Simulation summary

According to SCAN, the (100) surface of Ga3Al2As5 (space group No. 44) (4.1-Å-thick slab) (remark: doubtful: it includes the strain energy of another functional's geometry) has a surface energy of 0.63 J/m².
According to SCAN, a two-dimensional structure of gallium(II) selenide (GaSe) has an electron affinity of 3.89 eV.
According to GGA-PBEsol, HfSnSiGeO8 (space group No. 35) has a density of 6.972 g/cm³, a mean distance to the nearest neighbour of 1.866 Å, a lattice constant a of 6.410 Å, a lattice constant b of 6.519 Å, a lattice constant c of 5.995 Å and a mean distance from Sn to its 6 nearest neighbours of 2.059 Å.
At the GGA-PBEsol level, a Sn_P center (site 2 of 2) in B6N3AsP2 (space group No. 8) (1 of 4 replaced) shows a substitution energy of 4.91 eV.
At the PET-OMat-S (machine-learned potential) level, the (001) surface of Ni2GeSi (space group No. 4) (4.6-Å-thick slab) shows a surface energy of 0.65 J/m².
At the PET-OMat-S (machine-learned potential) level, the (11-20) surface of Nb2CoCuSn2 (space group No. 156) (6.5-Å-thick slab) shows a surface energy of 1.40 J/m².
At the r²SCAN level, the (11-20) surface of sodium bismuth sulfide (NaBiS2) (space group No. 166) (6.0-Å-thick slab) (remark: doubtful: it includes the strain energy of another functional's geometry) shows a surface energy of 0.72 J/m².
At the GGA-PBEsol level, In4Al2PAs5 (space group No. 8) shows a mean electron effective mass of 0.04 electron masses.
According to GGA-PBEsol, Sb substituting for Te (site 1 of 2) in Pb5SSe2Te2 (space group Cm) (1 in 6) has a substitution energy of 1.37 eV.
At the GGA-PBE level, the (001) surface of ScAg2 (space group No. 139) (4.5-Å-thick slab) shows a density of states within about 0.2 eV of the Fermi level of 0.828 states/eV per atom.
According to PBE+D3(BJ), Sr7Mg (space group No. 187) (remark: doubtful: it includes the strain energy of another functional's geometry) has an energy of mixing from Sr and Mg in the P63/mmc structure of 38.77 meV/atom.
At the GGA-PBE level, the (110) surface of ZrMoSi (space group No. 69) (8.8-Å-thick slab) shows a surface energy of 2.22 J/m².
At the B3LYP level, RbKCl2 (space group No. 123) shows a theoretical widest gap near the Fermi level of 6.960 eV and a theoretical gap between filled and empty levels of 6.960 eV.
According to GGA-PBE, CoNbO4 (space group No. 12) has a theoretical smallest direct gap of 0.457 eV.
At the rSCAN level, a two-dimensional structure of alpha-germanium monosulfide (number of layers: 4) shows an electron affinity of 3.63 eV. Experiment gives GeS (Pnma) an electron affinity of 4.11 eV (photoemission ionisation energy minus band gap).
According to GGA-PBEsol, the (010) surface of Fe3Co2 (space group Fmmm) (5.9 Å film) has a net magnetic moment of 2.26 μB per atom.
At the GGA-PBEsol level, the (11-20) surface of InGaNSb (space group No. 160) (3.9-Å-thick slab) shows an electron affinity of 3.65 eV.
According to SevenNet-0 (machine-learned potential), the (001) surface of Cr3S4-type FeTi2S4 (10.5-Å-thick slab) has a surface energy of 0.40 J/m².
According to r²SCAN, the (100) surface of rock-salt germanium monotelluride (6.0-Å-thick slab) (remark: doubtful: the cells may differ in a second way, such as a distortion that only some of them made, so their differences needn't come from the stated change) has an electron affinity of 3.45 eV. Experiment gives GeTe (R3m) an electron affinity of 4.2 eV (2e+20 carriers per cm³, from Al-Al2O3-GeTe junction, tunnelling).
At the GGA-PBE level, the (001) surface of ZnSn2O5 (space group No. 63) (5.1-Å-thick slab) shows an electron affinity of 5.97 eV.
At the PET-OMAD-S+D3(BJ) (machine-learned potential) level, WPBr (space group No. 160) shows a lowest optical phonon at the zone centre (negative if imaginary) of 166.4 cm⁻¹.
At the HSE06@PBE level, MgGeCSe (space group No. 25) shows a theoretical band gap of 0.91 eV.
According to vdW-DF-cx, HfMoO5 (space group Pm) has a theoretical band gap of 0.67 eV.
According to SevenNet-l3i5 (machine-learned potential), Sr2HfTiO6 (space group No. 87) has a volume of 13.1 Å³ per atom.